First-principles data

Experimentally, Cr2Se3 (phase not stated) has a formation enthalpy of -268 kJ/mol (derived from transport rate data, chemical transport rates).
Task: estimate the DFT (r2SCAN) result for chromium selenide (Cr2Se3) (R-3c).
Answer: formation energy per atom -0.82 eV atom⁻¹

Task: estimate the r2SCAN+U result for manganese iron molybdenum oxide (Mn2FeMoO6) (R3).
Answer: formation energy per atom -1.93 eV atom⁻¹

Q: What does DFT (r2SCAN) give for intermetallic Y2AuIn (Fm-3m)?
A: The formation energy per atom is -0.73 eV atom⁻¹.

In the lab, NaHoF4 (alloy, P-6) shows a formation enthalpy of -2308 kJ/mol (298 K, oxide melt solution calorimetry).
Q: What does r2SCAN+rVV10 give for sodium holmium fluoride (NaHoF4) (P4/mmm)?
A: The formation energy per atom is -4.07 eV atom⁻¹.

Task: estimate the r2SCAN+D4 result for SbBr4Cl (P-1).
Answer: formation energy per atom -0.52 eV atom⁻¹

Task: estimate the hybrid DFT (HSE06) result for potassium barium oxide (K4BaO3) (I-4m2).
Answer: formation energy per atom -1.31 eV atom⁻¹

Q: What does DFT (r2SCAN) give for lanthanum manganese palladium silicide (LaMnPdSi2) (I-4m2)?
A: The formation energy per atom is -0.82 eV atom⁻¹.

Q: What does r2SCAN+U give for FeClF2 (Cc)?
A: The formation energy per atom is -2.02 eV atom⁻¹.